Simulation summary

tetragonal Ba2Hg2AsSbF2 [P4mm] by PBEsol (remark: doubtful) → c-axis lattice parameter 9.220 Å
tetragonal NiPt6In [P4/mmm], +1% biaxial strain in the (100) plane by r2SCAN → c-axis lattice parameter 7.927 Å, density 18.20 g/cc, average nearest-neighbor distance 2.725 Å, shortest center-to-vertex distance in the In coordination polyhedron 2.782 Å, longest In bond length in the first coordination shell 2.872 Å, lattice strain perpendicular to the (100) planes -1.367 %
rhombohedral Mg2GaAl3O8 [R3m], -1.2% biaxial strain in the (10-10) plane by HSE06 → c-axis lattice parameter 13.98 Å, density 4.130 g/cc, average nearest-neighbor distance 1.877 Å, shortest center-to-vertex distance in the Mg coordination polyhedron 1.906 Å, longest Mg bond length in the first coordination shell 2.031 Å, lattice strain perpendicular to the (10-10) planes 0.823 %
tetragonal Pb2NiO3F [P4/nmm] by r2SCAN (remark: doubtful: two programs disagree under PBEsol) → c-axis lattice parameter 13.21 Å
anti-Ruddlesden–Popper Ca4Bi2O, +4.5% biaxial strain in the (100) plane by HSE06 → c-axis lattice parameter 17.30 Å, density 4.952 g/cc, average nearest-neighbor distance 2.784 Å, shortest center-to-vertex distance in the Ca coordination polyhedron 2.323 Å, longest Ca bond length in the first coordination shell 2.835 Å, lattice strain perpendicular to the (100) planes -2.063 %; vs measured: unstrained Ca4Bi2O (I4/mmm): c = 16.505 Å
rhombohedral In4BAs3Sb2 [R3m], +1.5% biaxial strain in the (11-20) plane by r2SCAN → c-axis lattice parameter 53.71 Å, density 5.503 g/cc, average nearest-neighbor distance 2.562 Å, shortest center-to-vertex distance in the Sb coordination polyhedron 2.300 Å, longest Sb bond length in the first coordination shell 2.881 Å, lattice strain perpendicular to the (11-20) planes -1.105 %
tetragonal YbPd2Pt [P4/mmm] by r2SCAN (remark: doubtful) → c-axis lattice parameter 4.017 Å, average nearest-neighbor distance 2.871 Å, shortest center-to-vertex distance in the Yb coordination polyhedron 2.871 Å
rhombohedral ordered RuSi0.75Ge0.25 [R3], -1.2% uniaxial strain along [1-100] by HSE06 → c-axis lattice parameter 8.266 Å, density 8.906 g/cc, average nearest-neighbor distance 2.377 Å, shortest center-to-vertex distance in the Ge coordination polyhedron 2.410 Å, longest Ge bond length in the first coordination shell 2.963 Å, avg. transverse strain ε_T 0.327 %
tetragonal CrRh5 [P4/mmm], -1.2% uniaxial strain along [100] by r2SCAN → c-axis lattice parameter 11.33 Å, density 11.79 g/cc, average nearest-neighbor distance 2.600 Å, shortest center-to-vertex distance in the Cr coordination polyhedron 2.564 Å, longest Cr bond length in the first coordination shell 2.671 Å, avg. transverse strain ε_T 0.292 %
tetragonal NaAu3ZrTe4 [P-42m], -2.4% biaxial strain in the (100) plane by HSE06 → c-axis lattice parameter 6.936 Å, density 7.475 g/cc, average nearest-neighbor distance 2.774 Å, shortest center-to-vertex distance in the Zr coordination polyhedron 2.807 Å, longest Zr bond length in the first coordination shell 3.197 Å, lattice strain perpendicular to the (100) planes 2.468 %
trigonal In3Al3P5Sb [P3m1], +3% biaxial strain in the (10-10) plane by r2SCAN → c-axis lattice parameter 20.84 Å, density 3.845 g/cc, average nearest-neighbor distance 2.494 Å, shortest center-to-vertex distance in the Al coordination polyhedron 2.399 Å, longest Al bond length in the first coordination shell 2.719 Å, lattice strain perpendicular to the (10-10) planes -2.061 %
scheelite-type CaMoO4 [I41/a], -0.8% biaxial strain in the (100) plane by HSE06 → c-axis lattice parameter 11.37 Å, density 4.251 g/cc, average nearest-neighbor distance 1.877 Å, shortest center-to-vertex distance in the Ca coordination polyhedron 2.443 Å, longest Ca bond length in the first coordination shell 2.487 Å, lattice strain perpendicular to the (100) planes 0.641 %; vs measured: unstrained CaMoO4 (powellite, I41/a): density 4.26 g/cm³; unstrained CaMoO4 (scheelite, I41/a): a = 5.226, c = 11.43 Å (298 K, X-ray diffraction)